First-principles data

CuTaO3 (C2/m, #12) | r2SCAN meta-GGA | calculated band-gap energy: 1.69 eV; vs measured: CuTaO3 (R-3c): band gap 2.23 eV (powder, diffuse reflectance)
OsPd11Au4Sn16 (P-3m1, #164) | r2SCAN meta-GGA | calculated band-gap energy: 0.00 eV